Crystal  Symmetry  System  Method  Result  observed
ordered Mg₀.₅Zn₀.₅F₂  I4₁md, no. 109  -  r2SCAN meta-GGA  density ρ 4.097 g/cm3; mean nearest-neighbour distance 1.994 Å; a 6.594 Å; length of lattice vector c 6.177 Å; mean Mg–neighbor distance (6 nearest neighbors) 1.993 Å; mean Zn–neighbor distance (6 nearest neighbors) 2.030 Å  -
ordered HfS₁.₂Se₀.₈  P3m1, no. 156  -  HSE06@PBE  computed largest gap near EF 0.887 eV; computed energy separation between the highest filled and lowest empty states 0.887 eV  HfS1.2Se0.8 (alloy, CdI2-type layered hexagonal, P-3m1): band gap = 1.66 eV (300 K, optical absorption)
ordered In₀.₅Ga₀.₅P₀.₅As₀.₅  I2₁2₁2₁, no. 24  neutral point defect V_Ga, 32-atom cell  DFT (PBEsol)  computed largest gap near EF 0.319 eV; computed energy separation between the highest filled and lowest empty states 0.000 eV  -
ordered V₂Mo₀.₅W₀.₅O₈  C2, no. 5  -  r2SCAN meta-GGA  CBM effective mass 0.93 m0  -
ordered In₀.₈Al₀.₂P₀.₆Sb₀.₂As₀.₂  Pm, no. 6  -  DFT-LDA  excess enthalpy over a mechanical mixture of R3m In₄AlP₃As₂ and R3m In₄AlP₃Sb₂ 3.731 meV atom⁻¹  -
ordered Na₀.₅Li₁.₅CO₃  C2/m, no. 12  -  DFT (PBE)  ε∞ (isotropic average) 2.303; isotropically averaged refractive index n(λ → ∞) 1.518  -
PtPdGe₂  Pmn2₁, no. 31  -  DFT (PBE)  density of states within about 0.4 eV of the Fermi energy 0.308 states/eV per atom  -
PbSbO2Cl  Cmcm  In substituting for Pb, 1 in 6  DFT (PBE)  a 5.669 Å; unit cell dimension b 12.53 Å; length of lattice vector c 5.504 Å; average nearest-neighbor distance at the 4-coordinate dopant site 2.346 Å; change in average atomic volume -0.855 %  -